Computed values

* Al₃BP₄ (space group R3m): LDA+SOC computed smallest direct gap 1.142 eV
* BaGa₄ (space group I4/mmm): vdW-DF volume 25.5 Å³ per atom [measured: volume = 22.48 Å³/atom (diffraction)]